Simulation summary

Mn21C6As2 in #225 by PBE -> mean atomic volume 10 Å^3/atom
PbFI in P4/nmm by PBE -> mean atomic volume 30 Å^3/atom; vs experiment: volume = 26.33 Å³/atom (293 K, diffraction)
WMoN2 in P-6m2 by PET-OMat-S (machine-learned potential) -> mean atomic volume 10 Å^3/atom
ordered W0.75Mo0.25SSe in #25, at 1 GPa by rev-vdW-DF2 -> mean atomic volume 19 Å^3/atom
Ta2O5 in #25, -1.2% uniaxial strain along [010] by PBEsol -> mean atomic volume 12 Å^3/atom; vs experiment: unstrained Ta2O5 (Pmmm): volume = 12.73 Å³/atom (diffraction)
NaCl-type GaN, +1.6% uniaxial strain along [111] by LDA -> mean atomic volume 9 Å^3/atom; vs experiment: unstrained GaN (P63mc): volume = 11.52 Å³/atom (diffraction)
ordered Ba0.5Sr0.5ZrO3 in #38, -1.5% biaxial strain in the (100) plane by rigid-ion Morse (force field) -> mean atomic volume 14 Å^3/atom
ordered Ge0.5Si0.5O2 in #186 by rigid-ion Morse (force field) -> mean atomic volume 19 Å^3/atom
Pr2FeGa8 in #123 by PBE -> mean atomic volume 20 Å^3/atom
cubic SrZrO3 by PBE -> mean atomic volume 15 Å^3/atom; vs experiment: SrZrO3 (Pnma): volume = 13.79 Å³/atom (diffraction)
IrCo2Cu2Al10 in #99, +3% biaxial strain in the (001) plane by PET-OMAD-S (machine-learned potential) -> mean atomic volume 16 Å^3/atom
TiAl3O6 in #146, +0.75% biaxial strain in the (0001) plane by MACE-MPA-0 (machine-learned potential) -> mean atomic volume 9 Å^3/atom